DFT results

compound	space group	functional	formation enthalpy [eV atom⁻¹]	experiment
BaMgPtAl	No. 160	DFT-r2SCAN	-0.64	-
Ca3Mg8Zn3	No. 71	DFT-r2SCAN	-0.05	-
Mg6Cu16Si7-type Zr6Ni16Ge7	-	DFT-r2SCAN	-0.60	-
V3Mo2Ru	No. 123	DFT-r2SCAN	-0.24	-
Ba2SnSbS5	No. 36	r2SCAN+rVV10	-1.34	-
BaPd2Sb2	No. 139	r2SCAN+rVV10	-0.85	-
Ag5TeO5	No. 12	DFT-r2SCAN	-0.44	-
Zr2Au4Al3	Cmce	DFT-r2SCAN	-0.57	-
NaGdFeH6	No. 216	DFT-r2SCAN	-0.49	-
CsCu3O2	No. 164	DFT-r2SCAN	-0.82	-
Ca2BiIrO8	Cmmm	DFT-r2SCAN	-1.59	-
ScRh3	No. 139	DFT-r2SCAN	-0.61	ScRh3 (Pm-3m): formation enthalpy -206.8 kJ/mol (powder, direct synthesis calorimetry)
K(O2)F2	No. 12	r2SCAN+rVV10	-1.23	-
Cs3Pb2CeS6	No. 12	r2SCAN+rVV10	-1.30	-
PtGe2	No. 58	DFT-r2SCAN	-0.32	-
Na4MnGe2Se6	C2	DFT-r2SCAN	-0.96	-
RaMg2S3	No. 71	DFT-r2SCAN	-1.87	-
CoGaGe	No. 216	DFT-r2SCAN	-0.06	-
SrCa8Mg4	No. 139	DFT-r2SCAN	-0.01	-
Fe2OF3	No. 38	r2SCAN+U	-2.30	-
Y3RuBi	No. 11	r2SCAN+rVV10	-0.57	-
V2CrGa	P4/mmm	DFT-r2SCAN	-0.14	-
RbHf2(PO4)3	R-3c	DFT-r2SCAN	-3.00	-
NbVCu	No. 11	DFT-r2SCAN	0.03	-